DFT results

* NaAlSi (P4/nmm), under biaxial strain of -0.5% in the (110) plane: GGA-PBE volume 20.8 Å^3/atom; vs experiment: unstrained NaAlSi (P4/nmm): volume = 21.03 Å³/atom (diffraction)
* LiCuH$_2$ (P4/mmm): optB88-vdW formation energy from the elements -0.12 eV/atom